Computed values

- InCl (indium chloride) (space group Cmcm, No. 63): DD-RSH-CAM with spin-orbit coupling calculated E$_{g}$^dir − E$_{g}$ (DD-RSH-CAM) 0.13 eV
- LiBiF$_{6}$ (lithium bismuth fluoride) (space group R$\bar{3}$, No. 148): r²SCAN+rVV10 average volume per atom 12.6 A^3/atom; vs observed: volume 13.55 Å³/atom (diffraction)